Compound; Symmetry; Case; Functional; Result; measured
Na2Sb2TeSe3; Pm, No. 6; -3% biaxial strain in (001), no Poisson relaxation; DFT (PBE); calculated minimum direct band gap 1.075 eV; -
LiMoP2O8; P2_1/c, No. 14; -4.5% axial strain in the [100] direction; DFT (PBE); "lattice parameter a 4.844 Å; b-axis length 8.552 Å; lattice parameter c 8.057 Å; calculated density 3.334 g/cc; average nearest-neighbour interatomic distance 1.589 Å; shortest O nearest-neighbour distance 1.480 Å"; -
NbTi3O8; C2/m; -; DFT (PBEsol); ΔHf -3.0 eV per atom; -
Sc3TaO7; C222_1, No. 20; +1.6% biaxial strain in (010), no Poisson relaxation; DFT (PBEsol); "average nearest-neighbour interatomic distance 2.022 Å; shortest Sc nearest-neighbour distance 2.054 Å; longest Sc–X distance (X = first-shell neighbor) 2.415 Å"; -
B2 TiZn; -; -; DFT (r2SCAN); cell volume per atom 15 Å3/atom; -
W2MoReS8; P-6m2, No. 187; under an applied pressure of 1.5 GPa; r²SCAN+D3(BJ); cell volume per atom 17 Å3/atom; -
TaRuCu2; P4/mmm; -; PET-OMat-S (machine-learned potential); "elastic stiffness c44 102.0 GPa; VRH Poisson's ratio 0.347; polycrystalline longitudinal elastic wave velocity vl 4.894 km s⁻¹; polycrystalline transverse sound velocity 2.367 km s⁻¹; θD^el 329.5 K"; -
CdZn2SSe2; P3m1; at 1 GPa; GW (G0W0 from PBE); calculated minimum direct band gap 2.009 eV; -
PdPt3Te4; Cm, No. 8; under biaxial strain of +1% in the (010) plane; PBE+D3(BJ); "density of states N(E) averaged over approximately EF ± 0.2 eV 0.514 states/eV per atom; elastic strain energy 1.390 meV/atom; ⟨σ∥⟩ (tension positive) 0.949 GPa"; -
Mg2Cd2SSeTe2; Pmm2, No. 25; -; DFT (r2SCAN); "calculated density 4.450 g/cc; average nearest-neighbour interatomic distance 2.612 Å; lattice parameter a 4.396 Å; b-axis length 8.840 Å; lattice parameter c 6.142 Å; mean distance d_avg of the 4 nearest atoms from the Mg site 2.657 Å"; -
Na6ZnS4; P6_3mc, No. 186; -; DFT (PBEsol); effective mass of electrons 0.26 mₑ; -
niobium pentoxide; Pmm2, No. 25; -; PET-MAD-S 1.6 (machine-learned potential); cell volume per atom 12 Å3/atom; Nb2O5 (C2/c): volume 11.91 Å³/atom (diffraction)
Mo4GaSe8; F-43m, No. 216; under biaxial strain of -2.4% in the (110) plane; DFT (PBEsol); cell volume per atom 19 Å3/atom; unstrained Mo4GaSe8 (F-43m): volume 20.42 Å³/atom (300 K, diffraction)
CdBe2N2; P-3m1, No. 164; -; DFT (PBEsol); θD^el 569.2 K; -
AlB3N4; Imm2, No. 44; under an applied pressure of 3 GPa; GFN1-xTB (tight binding); cell volume per atom 10 Å3/atom; -
InGa2AlO6; R3, No. 146; -; DFT (LDA); effective mass of electrons 0.24 mₑ; -